First-principles data

K2LiNbO4 (space group I-4); DFT-PBEsol; shear modulus (Hill average) 13.30 GPa; Young's modulus (Hill average) 35.73 GPa; elastic constant C11 81.76 GPa; elastic constant C12 29.14 GPa; elastic constant C13 33.97 GPa
BaCd2AgZn (space group Fmm2); HISS; computed band gap 0.0 eV
Hf2ZrNb6Mo3 (space group Cmmm); DFT (r2SCAN); longitudinal speed of sound in a polycrystal 4.693 km/s; transverse speed of sound in a polycrystal 2.053 km/s; elastic Debye temperature 261.4 K
Mg2RuGa (space group P63/mmc); vdW-DF-cx; density of states within about 0.2 eV of the Fermi level 0.502 states/eV per atom
HfNb2N (space group P4/nmm); HSE12s (remark: without LO-TO splitting); highest zone-center phonon 552 cm-1
InGa3Al4Sb8 (space group R3m); MVS; hole mass (harmonic mean over directions) 0.289 m_e
VWCr2 (space group Fm-3m); DFT-PBEsol; formation energy -0.1 eV/atom
Al4N3P (space group Pm); PET-OMAD-S (machine-learned potential); shear modulus (Hill average) 73.25 GPa; Young's modulus (Hill average) 189.2 GPa; Poisson's ratio (Hill average) 0.292; Vickers hardness (empirical estimate) 11.06 GPa; longitudinal speed of sound in a polycrystal 9.112 km/s; transverse speed of sound in a polycrystal 4.940 km/s
Au2CuSbSe4 (space group I-42m), P = 1.5 GPa; DFT (r2SCAN); lattice constant a 5.767 Å; lattice constant c 11.98 Å; density 7.461 g/cm³; mean distance to the nearest neighbour 2.457 Å; shortest distance from Cu to its first shell of neighbours 2.380 Å; longest distance from Cu to its first shell of neighbours 2.380 Å
Ca2YS3 (space group P-3m1), -1.5% uniaxial strain along [0001]; DFT (r2SCAN); density of states within about 0.2 eV of the Fermi level 0.223 states/eV per atom; energy relative to the unstrained cell 1.558 meV/atom; uniaxial stress, positive in tension -1.475 GPa
BaTiP2 (space group C2/m); HSEsol+SOC; computed band gap 0.0 eV
Li2H6PtO6 (space group P-3), (0001) in-plane biaxial strain of -1.5%; HSE06+D3; lattice constant a 5.231 Å; lattice constant c 4.501 Å; density 4.841 g/cm³; mean distance to the nearest neighbour 1.178 Å; shortest distance from H to its first shell of neighbours 0.972 Å; longest distance from H to its first shell of neighbours 0.972 Å [experiment: unstrained Li2H6PtO6 (P-3): a = 5.341 Å]
InGa3P3Bi (space group R3m); DFT (r2SCAN); formation energy -0.3 eV/atom
LaRh2B2O (space group I4/mmm), shear strain of +3% between the [110] and [001] directions; DFT (r2SCAN) (remark: without LO-TO splitting); highest zone-center phonon 607 cm-1
Co3Si (space group P63/mmc); GFN1-xTB (tight binding) (remark: without LO-TO splitting); highest zone-center phonon 403 cm-1
Ti2GaO (space group R3m); LAK; density of states within about 0.2 eV of the Fermi level 0.672 states/eV per atom; mean Fermi velocity 2.188 10⁵ m/s